DFT results

CdPb<sub>3</sub>SeTe<sub>3</sub> (space group Cm), +2% (001) biaxial strain by r2SCAN → atomic volume 32.9 A^3/atom
MgHg2ZnSe4 (space group Fmm2) by MACE-MPA-0 (machine-learned potential) → atomic volume 28.1 A^3/atom
Sn<sub>4</sub>AgAuPd<sub>2</sub> (space group P-3m1) by HSE06 → calculated energy gap 0.00 eV
LaCo2GeSb (space group P4/nmm) by PBEsol → atomic volume 17.8 A^3/atom
As2 Ba1 Cr1 Cu1 (space group I-4m2, no. 119), up-up-down spin configuration by PBEsol → magnetic moment per atom 0.15 μ_B/atom
Bi2GeO5 (space group Cmc21), -1.5% biaxial strain in the (001) plane by r2SCAN → atomic volume 14.3 A^3/atom [experimental value: unstrained Bi2GeO5 (Cmc21): volume = 14.46 Å³/atom (diffraction)]
C<sub>12</sub>H<sub>32</sub>N<sub>2</sub>Se<sub>9</sub> (space group C2) by TM (remark: doubtful) → electron band mass 4.50 m0
ordered Ga<sub>0.625</sub>Al<sub>0.375</sub>N (space group Amm2) by optPBE-vdW → calculated minimum direct band gap 2.555 eV
cubic perovskite NbNaO<sub>3</sub> by PBEsol (remark: doubtful) → electron band mass 0.39 m0
CrMo<sub>2</sub>NbN<sub>2</sub> (space group P4mm), +3% (001) biaxial strain, out-of-plane dimension fixed by HSE06 (remark: doubtful) → calculated energy gap 0.00 eV
GaBi<sub>2</sub>S<sub>4</sub>I (space group C2/m) by PBEsol → average Ga-site bond length (6 nearest neighbors) 2.506 Å
TiPt7 (space group I4/mmm), +1% biaxial strain in the (001) plane by EAM (force field) → strain energy E<sub>s</sub> 1.755 meV atom⁻¹, average in-plane normal stress (+ tensile, − compressive) 1.792 GPa
MoMnAs (space group P4/nmm) by PBEsol+DMFT (remark: not the ground state) → largest lasting magnetic moment of any d shell in the paramagnetic regime 2.856 μB, maximum equal-time d-shell moment 3.194 μB
CIN (space group Pmmn) by r²SCAN+D3(BJ) (remark: doubtful: it relaxed to a cell whose proportions differ from the given one's by over 8%) → ΔE<sub>f</sub> 0.42 eV atom⁻¹ [experimental value: CIN (R3m): formation enthalpy = 166.2 kJ/mol, or 0.5742 eV/atom (298 K)]
U<sub>3</sub>As<sub>4</sub> (space group I-43d) by PET-OMat-S (machine-learned potential) → bulk modulus B<sub>0</sub> 97 GPa [experimental value: bulk modulus = 121 GPa]
CuAg<sub>8</sub> (space group P-3m1) by HSEsol → calculated energy gap 0.00 eV